Computed values

We ran GW (G₀W₀@PBE) on SrS (Fm-3m) (on the lattice of BaS) and found that its calculated min. direct gap is 4.226 eV. Experimentally, unstrained SrS (NaCl structure, Fm-3m) has a smallest direct gap of 4.83 eV (2 K, at X).
When cubic TlCl (Fm-3m, #225) (same cell size and shape as CsCl) is calculated with DFT (PBE), the calculated min. direct gap is 2.991 eV. When unstrained TlCl (CsCl structure, Pm-3m) is measured, the smallest direct gap is 3.41 eV (4.2 K, X6+ to X6-).
When antifluorite Li2S (Fm-3m, #225) is calculated with DFT (PBEsol), the calculated min. direct gap is 4.212 eV.
We ran LAK on pyrite FeS2 (Pa-3, #205) and found that its calculated min. direct gap is 0.890 eV.
We ran GW (G₀W₀@PBE) on zinc-blende InP (uniaxial strain ∥ [111]: -2.4%) and found that its calculated min. direct gap is 1.095 eV. When unstrained InP (cubic (-43m), F-43m) is measured, the band gap is 1.35 eV.
When half-Heusler HfNiSn (biaxially strained by +3.6% in the (001) plane) is calculated with HSE06 hybrid DFT, the calculated min. direct gap is 1.244 eV.
We ran HSE06@PBE on cubic BaF2 (external pressure of 12 GPa) and found that its calculated min. direct gap is 9.607 eV. Experimentally, BaF2 (Fm-3m) at ambient pressure has a smallest direct gap of 11.0 eV (far-UV reflectance).
When tetragonal BaAgSF (P4/nmm, #129) is calculated with HSE06+D3(BJ), the calculated min. direct gap is 2.689 eV.
We ran DFT (PBEsol) on cubic PbTe (Fm-3m, #225) (same cell size and shape as CaTe) and found that its calculated min. direct gap is 0.436 eV. Experiment gives unstrained PbTe (rocksalt, Fm-3m) a smallest direct gap of 0.32 eV (300 K).
We ran PBE+D3 on B3 AlAs (biaxially strained by -0.8% in the (111) plane) and found that its calculated min. direct gap is 1.925 eV. As measured, unstrained AlAs (F-43m) has a smallest direct gap of 3.0 eV (298 K).
We ran HSE06@PBE on tetragonal AlBN2 (P-4m2, #115) and found that its calculated min. direct gap is 4.451 eV.
We ran GW (G₀W₀@PBE) on wurtzite ZnO (P63mc) (+3.6% biaxial strain in the (0001) plane, other dimensions held) and found that its calculated min. direct gap is 1.761 eV. Measurements on unstrained ZnO (P63mc) find a band gap of 3.4 eV.